Calculated properties

With r2SCAN+D3(BJ)-ATM+SOC, we obtain for rhombohedral Ca4TeSe3 (R-3m) an effective mass of electrons of 0.38 m_0.

With PBEsol, we obtain for hexagonal BaFBr (P-6m2) (remark: without LO-TO splitting) a highest-frequency Γ mode without LO–TO splitting of 269 cm⁻¹.

With PBEsol, we obtain for RbNaNb2O6 (Pm) (on the lattice of KNaNb2O6) a minimum optical phonon frequency ω_min at the Γ point (imaginary modes negative) of 25.73 cm⁻¹, a relative permittivity ε_r (electronic contribution, averaged over directions) of 5.577 and an isotropically averaged refractive index n(λ → ∞) of 2.362.

Calculations on TiSiO4 (Cmmm) with PBEsol yield a mean atomic volume of 9.1 Å3/atom.

Calculations on rhombohedral BaY2Si6 (R-3m) with PBEsol (remark: doubtful) yield a density of states N(E) averaged over approximately E_F ± 0.2 eV of 0.518 states/eV per atom.

Experimentally, VN (Fm-3m) has a volume of 8.82 Å³/atom (293 K, diffraction). Calculations on hexagonal VN (P-62m) with HSE06 yield a mean atomic volume of 9.0 Å3/atom.

When unstrained ZnO (P63mc) is measured, the band gap is 3.3 eV (298 K). With DD-r2SCANH, we obtain for rocksalt ZnO (ε_[001] = +1.5%, uniaxial) a calculated band-gap energy of 3.10 eV.

Calculations on rhombohedral ZrNbMoP3 (R3) with PBEsol yield a bulk modulus B_0 of 188 GPa.